Simulation summary

crystal, space group, theory, result, experiment
Ge1 Pt1 Se1, "P213, no. 198", r2SCAN meta-GGA, Pt 5d electron count per atom (filled states) 8.8; occupied Pt 5d band centre relative to the VBM -3.64 eV; Ge 4s electron count per atom (filled states) 1.5; occupied Ge 4s band centre relative to the VBM -8.31 eV; Ge 4p electron count per atom (filled states) 2.5; occupied Ge 4p band centre relative to the VBM -3.41 eV, -
Bi2 Ni1 O6 Zn1, "P21/c, no. 14", r2SCAN+U, E_form -1.22 eV per atom, -
NbVC2, R-3m, r2SCAN meta-GGA, (ρλ)_max (worst transport axis) 11.1 ×10⁻¹⁶ Ω m², -
Ir4 Mg3 Sn1, "Pmmm, no. 47", r2SCAN meta-GGA, EFG tensor eigenvalue V_zz for Sn 5.95 ×10²¹ V/m²; quadrupole asymmetry parameter for tin 0.42, -
α-PdSn2, -, r2SCAN meta-GGA, E_form -0.33 eV per atom, "formation enthalpy -150 kJ/mol (at 300 K, by direct drop calorimetry)"
Cl6 Sc1 Tl1 Zn1, "P-31c, no. 163", r2SCAN+rVV10, Tl 6s electron count per atom (filled states) 2.0; occupied Tl 6s band centre relative to the VBM -2.70 eV; Tl 6p electron count per atom (filled states) 0.7; Zn 3d electron count per atom (filled states) 10; occupied Zn 3d band centre relative to the VBM -5.42 eV; Sc 3d electron count per atom (filled states) 1.5, -
Cs2 Ni3 S4, "P63/mmc, no. 194", r2SCAN+rVV10 shifted to the HSE06 gap, refractive index n (λ → ∞) 2.35; electronic dielectric constant 5.54; index of refraction at 589 nm 2.56; optical birefringence (λ → ∞) 0.160; birefringence Δn at 589 nm 0.176; lowest photon energy with direct absorption coefficient α_dir ≥ 1 μm⁻¹ 2.79 eV, -
Hf2 Pt3 Rh3, "Pmmm, no. 47", r2SCAN meta-GGA, electronic density of states N(E_F) with SO coupling 0.65 per eV per atom; E_coh (SOC) 6.42 eV per atom, -
Rb3 Sr2 Te6 U1, "C2/m, no. 12", r2SCAN+rVV10, "m_h* (6° from a*) 2.7 m_e; m*_h,b 3.1 m_e; hole effective mass at 6 degrees from the crystallographic c direction 12 m_e", -
Ba2 Pd3 Si5, "Ibam, no. 72", r2SCAN meta-GGA, imaginary part of the interband dielectric function at 0.5 eV 98; imaginary part of the interband dielectric function at 0.75 eV 48; imaginary part of the interband dielectric function at 1 eV 26; imaginary part of the interband dielectric function at 1.25 eV 23; imaginary part of the interband dielectric function at 1.5 eV 16; imaginary part of the interband dielectric function at 2 eV 12, -
Cs3 Ga1 Te4, "Imm2, no. 44", r2SCAN+rVV10, Cs 5p electron count per atom (filled states) 6.0; normalized first moment of the occupied Cs 5p projected density of states about E_F -8.46 eV; Ga 4s electron count per atom (filled states) 1.1; normalized first moment of the occupied Ga 4s projected density of states about E_F -6.70 eV; Ga 4p electron count per atom (filled states) 2.0; Te 5s electron count per atom (filled states) 1.8, -
Ba1 O4 Se1, "I41/a, no. 88", r2SCAN shifted to the HSE06 gap, refractive index n (λ → ∞) 1.73; electronic dielectric constant 3.01; index of refraction at 589 nm 1.75; optical birefringence (λ → ∞) 0.010; birefringence Δn at 589 nm 0.010; Abbe value 57, -
Ca1 Ga1 Pd2, "P63/mmc, no. 194", r2SCAN meta-GGA, E_form -0.76 eV per atom, -
Na1 S4 Ti1 V1, "Cm, no. 8", r2SCAN meta-GGA, net magnetic moment μ 0.00 Bohr magnetons per atom, -
Au1 Co4 Nb1, "F-43m, no. 216", r2SCAN meta-GGA, theoretical density 11.3 g/cm3, -
Gd1 Li1 Te2, "R-3m, no. 166", r2SCAN+rVV10, mean atomic volume 28.9 Å^3/atom, -